Sc3FeO (Pm-3m), -1% biaxial strain in the (111) plane by SOGGA11 → DOS within ~0.2 eV of E_F 1.186 states/eV per atom, degree of spin polarisation around E_F 19.50 %, maximum local spin moment 2.111 Bohr magnetons, energy relative to the unstrained structure 2.656 meV per atom, mean biaxial stress (tension positive) -1.989 GPa
TaV3N4 (Cmm2) by DFT (PBEsol) → calculated band gap 0.0 eV
Sr3Ti2ZrO9 (P-3m1) by MACE-MPA-0 (machine-learned potential) → Voigt–Reuss–Hill shear modulus 95.33 GPa, modulus of elasticity (Hill average) 238.8 GPa, elastic modulus C11 289.9 GPa, elastic modulus C12 99.85 GPa, elastic modulus C13 101.7 GPa, elastic modulus C33 263.6 GPa
LaTi2PdRh (Fmm2) by mBEEF → volume 20 Å^3/atom
TiMo2CN2 (Cm) by hybrid DFT (HSE06) → DOS within ~0.2 eV of E_F 0.090 states/eV per atom
Cs2MgGeTe4 (I-42m) by PET-OMAD-S (machine-learned potential) (remark: without LO-TO splitting) → ω_max(Γ) 263 cm-1
Nb3Au (Pm-3n) by MS-PBEl → formation energy from the elements -0.2 eV atom⁻¹
Y2AgSn (P4/mmm) by DFT (r2SCAN) → ρλ figure of merit for basal-plane transport 12.85 10⁻¹⁶ Ω m², c-axis resistivity–mean free path product 18.45 10⁻¹⁶ Ω m²
BaSr2Pb3Se5S (P1) by hybrid DFT (HSE06) → calculated band gap 2.2 eV
Te2O3F2 (P-1), +1% biaxial strain in the (001) plane by PET-MAD-S 1.6+D3(BJ) (machine-learned potential) → softest optical mode frequency at q = 0 (negative if unstable) 76.30 cm-1
RbGaTe2 (I4/mcm) by DFT (PBEsol) → formation energy from the elements -0.7 eV atom⁻¹
CuSbSn (F-43m) by DFT (r2SCAN) → formation energy from the elements 0.1 eV atom⁻¹
Na2TlNbO4 (I-42m), -2% biaxial strain in the (001) plane by DFT (PBEsol) → volume 16 Å^3/atom
YPO2S (P3m1) by DFT (PBEsol) → electron effective mass 0.64 m_e
C40 VSi2 by optPBE-vdW → volume 13 Å^3/atom; vs observed: volume = 12.82 Å³/atom (diffraction)
Y3ScPt4 (P4/mmm) by r2SCAN+SOC → calculated band gap 0.0 eV
ZnPbTe2 (P-4m2) by BLYP → volume 41 Å^3/atom
NaGeAs (R3m), on the lattice of NaGeP by HSEsol → calculated minimum direct energy gap 2.167 eV
KAu2P2 (I4/mmm) by hybrid DFT (HSE06) → DOS within ~0.2 eV of E_F 0.202 states/eV per atom
HfTiTe6 (Pm) by HSE12s+SOC → calculated band gap 0.0 eV
Na2In2Se3Te (C2) by DFT (r2SCAN) → electron effective mass 0.24 m_e
MgHgSi2P4 (I-4) by DFT-LDA → calculated minimum direct energy gap 1.513 eV
ScZnPO (P4/nmm) by DFT (r2SCAN) → volume 15 Å^3/atom
Ni8Ga (I4/mmm) by hybrid DFT (HSE06) → DOS within ~0.2 eV of E_F 0.257 states/eV per atom, degree of spin polarisation around E_F -10.95 %, maximum local spin moment 0.834 Bohr magnetons